Simulation summary

| Compound | Space group | Method | Result | experiment |
|---|---|---|---|---|
| TlPb2Br4Cl3 | No. 12 | r2SCAN | net moment 0.0 μB per atom | - |
| Na2SnCl6 | R3 | r2SCAN | calculated band gap 3.6 eV | - |
| lithium yttrium telluride LiYTe2 | No. 164 | HSE06 | calculated least direct gap 2.47 eV | - |
| AlSb, doped with 10^17.55 cm⁻³ Zn, grown at 400 °C with anion share 0 | - | VASP (PBEsol with hybrid band edges) | log10 of the holes per cm³ 17.48; acceptor level 0.0335 eV; log10 of the compensating charge per cm³ 12.57; supersaturation -0.168 eV | - |
| intermetallic LaZrSn(001) slab | No. 129 | PBE | work function 2.5 eV | - |
| calcium silicide Ca3Si4 | No. 71 | r2SCAN, harmonic | lowest optical phonon at Γ (negative if imaginary) by r2SCAN 62 cm⁻¹; highest phonon at Γ without the LO shift by r2SCAN 444 cm⁻¹; lowest phonon among the waves that double the cell (negative if imaginary) by r2SCAN -102 cm⁻¹; most imaginary phonon (negative, or 0 if there is none) by r2SCAN -102 cm⁻¹; top of the phonon spectrum by r2SCAN 444 cm⁻¹ | - |
| 0.7-micrometre layer of Al3InP4 containing 1 × 10¹⁵ dopant atoms per cubic centimetre | - | diode avalanche simulation with ionisation coefficients from HSE06-matched PBE bands and PBE phonons | breakdown voltage 49.3 V | - |
| Ge, doped with 10^19.9 cm⁻³ Ga, grown at 900 °C | - | HSE with exchange set by host (25% Si, 33% Ge) | log10 of the holes per cm³ 19.90; acceptor level 0.00983 eV | - |
| KBiW2O8 | C2/c | r2SCAN | energy of formation -2.2 eV per atom | - |
| potassium hexafluorozirconate (K2ZrF6) | No. 15 | r2SCAN | volume 14 Å³ per atom | volume = 14.49 Å³/atom (295 K, diffraction) |
| Cu2MgGeO4 | No. 15 | r2SCAN | electronic permittivity by r2SCAN 5.25 | - |
| V3W2Si3 | P3 | r2SCAN | net moment 0.0 μB per atom | - |